First-principles data

We ran DFT-r2SCAN on BH₄Li [I-4] and found that its atomic volume is 8.4 Å3/atom. We ran r2SCAN+rVV10 on AgHgO₄V [C2] and found that its atomic volume is 13.9 Å3/atom. In the lab, AgHgO4V (C2) shows a volume of 14.04 Å³/atom (293 K, diffraction). We ran DFT-r2SCAN on TlScO2 [R-3m] and found that its atomic volume is 14.6 Å3/atom. We ran DFT (LDA) on CdF₂I₂K₂ [I4/mmm] and found that its atomic volume is 24.5 Å3/atom. When Ag2BaSiTe4 [I222] is calculated with DFT-r2SCAN, the atomic volume is 32.3 Å3/atom. We ran DFT-HSE06 on S₂SbTl [C2/c] and found that its atomic volume is 30.1 Å3/atom. Measurements on S2SbTl (P-1) find a volume of 26.66 Å³/atom (diffraction). We ran optB86b-vdW on GeLaPRu₂ [I4mm] and found that its atomic volume is 17.7 Å3/atom. We ran DFT-r2SCAN on yavapaiite-type BaHfO₈P₂ and found that its atomic volume is 14.9 Å3/atom.